How well do first-principles methods describe Sr2ZnGe2O7 melilite?

Band gap: calculated: r2SCAN+rVV10 3.67 eV; G₀W₀@r2SCAN 6.09 eV; HSE06 with spin-orbit coupling 5.02 eV; GW (G₀W₀@r2SCAN) 6.07 eV; DD-r2SCANH with spin-orbit coupling 6.79 eV; an optimally tuned hybrid with spin-orbit coupling 6.31 eV; HSE06 5.03 eV; r2SCANh 4.74 eV; r2SCAN 3.77 eV | experiment: 4.31 eV (powder, 295 K, diffuse reflectance)
Static dielectric constant: calculated: r2SCAN 9.21 | experiment: 8.51 (polycrystal, microwave dielectric measurement)
Volume: calculated: r2SCAN+rVV10 14.57 Å³/atom; r2SCAN 14.76 Å³/atom; r2SCANh 14.69 Å³/atom; HSE06 14.89 Å³/atom | experiment: 14.84 Å³/atom (diffraction); 14.75 Å³/atom (diffraction)